DFT results

With DFT (r2SCAN), we obtain for La4Rh4AlIn [C2/m] a DOS within ~0.2 eV of EF of 0.725 states/eV per atom.

With DFT (r2SCAN), we obtain for Ti2MnRu3 [P4/mmm] a DOS within ~0.2 eV of EF of 0.655 states/eV per atom, an electron spin polarization in an energy window around EF of 63.26 % and a maximum atom-resolved spin moment of 3.674 μB.

With DFT-PBEsol, we obtain for PdF3 [R-3c] (+1.2% biaxial strain in the (10-10) plane) a DOS within ~0.2 eV of EF of 0.713 states/eV per atom, an E_strain of 0.437 meV/atom and a direction-averaged in-plane stress σip (positive for tension) of 0.873 GPa.

Calculations on Ni4BiSn2Sb [I4/mmm] with DFT (LDA) yield a DOS within ~0.2 eV of EF of 0.660 states/eV per atom.

Calculations on Co [Fm-3m] with DFT (LDA) yield a DOS within ~0.2 eV of EF of 1.196 states/eV per atom, a mean carrier speed at the Fermi energy of 3.614 10⁵ m/s, an electron spin polarization in an energy window around EF of -67.69 % and a maximum atom-resolved spin moment of 1.626 μB. When Co (cubic close-packed (fcc), nanocrystalline, Fm-3m) is measured, the ordered moment is 1.8 μB (film, 21.6 nm, for Co, 300 K, SQUID magnetometry).

Calculations on RhCu2Al4 [Cmmm] with hybrid DFT (HSE06) yield a DOS within ~0.2 eV of EF of 0.199 states/eV per atom.

Calculations on MoTlO4 [Cmmm] with PBEsol+SOC yield a DOS within ~0.2 eV of EF of 0.165 states/eV per atom, a maximum atom-resolved spin moment of 0.769 μB and a maximum absolute local orbital moment of 0.030 μB.

Calculations on Ta3NbW2Ag2 [Pmm2] (at 12 GPa) with DFT-PBEsol yield a DOS within ~0.2 eV of EF of 0.792 states/eV per atom.